Simulation summary

* Br2FrK in R-3m, No. 166: DFT-r2SCAN cell volume per atom 43.4 Å³/atom
* As2La2O2PdZn in P-4m2, No. 115: PBEsol+DMFT largest persistent d-electron local moment in the paramagnet 0.056 μB, max. instantaneous d moment 0.768 μB, QP mass enhancement 1.024
* MgNi3WZn in I4/mmm, No. 139: DFT-PBEsol heat of formation -0.14 eV per atom
* In2Pt3Ti in P4/mmm, No. 123: DFT-PBEsol basal-plane ρλ 12.77 10⁻¹⁶ Ω m², ρλ figure of merit for c-axis transport 58.54 10⁻¹⁶ Ω m², VRH Poisson's ratio 0.403
* Mg7S2Se3Te2 in R3m, No. 160, +2% isotropic strain within the (0001) plane: DFT-HSE06 calculated minimum direct band gap 2.333 eV
* La2Se4Sn in C2/m, No. 12, using the Y2SnSe4 cell parameters: DFT-PBEsol (remark: doubtful) total (electronic + ionic) dielectric constant 26.3
* TaNbMo3 in I4mm: SevenNet-0 (machine-learned potential) bulk modulus B0 230 GPa
* ordered Hf0.2Zr0.8 in Immm, No. 71: MACE-MPA-0 (machine-learned potential) bulk modulus B0 107 GPa
* NbV4W in F-43m, No. 216, using the MnWV4 cell parameters: DFT-r2SCAN mean NN distance 2.593 Å, ⟨d⟩ from the Nb site to its 16 NNs 2.907 Å
* O6PbSr2Zr in Pm, No. 6: SevenNet-0 (machine-learned potential) heat of formation -2.45 eV per atom
* BNTi2 in Cmcm, No. 63: PET-OMat-S (machine-learned potential) cell volume per atom 10.2 Å³/atom
* CuSr2 in Fm-3m, No. 225, using the Sr2Rh cell parameters: TM average vF 3.720 10⁵ m/s
* hexagonal perovskite Ba5O15Ta4, -0.8% strain applied along the [1-100] axis: r²SCAN50 calculated band gap 7.94 eV; vs experiment: Ba5O15Ta4 (P-3m1): optical gap = 4.06 eV (undoped)
* AlAu in P-3m1, No. 164, periodic 2/2 multilayer: DFT-HSE06 calculated band gap 0.00 eV; vs experiment: AlAu (monoclinic B31, P21/m): band gap = 0 eV (metallic, no gap)
* LaFeAl4Ge2 in R-3m: DFT (LDA) N(E) within ~0.2 eV of EF 0.562 states/eV per atom
* GePtZr in P-62m, No. 189: DFT-HSE06 calculated band gap 0.00 eV
* ordered Sc0.75Al0.25N in Cmmm, No. 65: HSE03 calculated minimum direct band gap 1.102 eV
* Ag2Au2SnPbO4 in C2, +0.5% biaxial strain in the (001) plane: DFT-r2SCAN (remark: without LO-TO splitting) maximum zone-center phonon frequency (no LO-TO splitting) 552 cm⁻¹
* In4AsP3 in Pm-3m, +1% uniaxial strain along [110]: PET-OMat-S (machine-learned potential) cell volume per atom 21.9 Å³/atom
* zirconium(IV) selenide in R-3m, No. 166, using the ZrS2 cell parameters: vdW-DF-cx calculated band gap 0.00 eV; vs experiment: unstrained ZrSe2 (P-3m1): optical gap = 1.2 eV (nominal composition, actually Se-deficient, optical measurements)
* silicon(IV) oxide in Ibam, No. 72, at 6 gigapascals: r²SCAN+rVV10 (remark: doubtful: it relaxed to a cell whose proportions differ from the given one's by over 8%) cell volume per atom 10.7 Å³/atom; vs experiment: SiO2 (P3121) at ambient pressure: volume = 12.58 Å³/atom (diffraction)
* K4OBrI in I4mm: DFT-HSE06 calculated minimum direct band gap 2.344 eV
* Pd3AgCu2 in P-3m1: DFT-r2SCAN heat of formation -0.08 eV per atom
* yttrium vanadate in Cmcm, No. 63: DFT-r2SCAN volumetric mass density 3.784 g/cc, mean NN distance 1.794 Å, a 5.781 Å, lattice parameter b 8.639 Å, cell parameter along the c axis 7.165 Å, ⟨d⟩ from the Y site to its 6 NNs 2.278 Å; vs experiment: YVO4 (I41/amd): density = 4.22 g/cm³ (298 K)